First-principles data

## α-Al2O3 (space group R-3c)
HSE06 results
calculated energy band gap: 8.16 eV
lab value: band gap = 8.8 eV

## Heusler AlCu2Hf
BEEF-vdW results
calculated energy band gap: 0.00 eV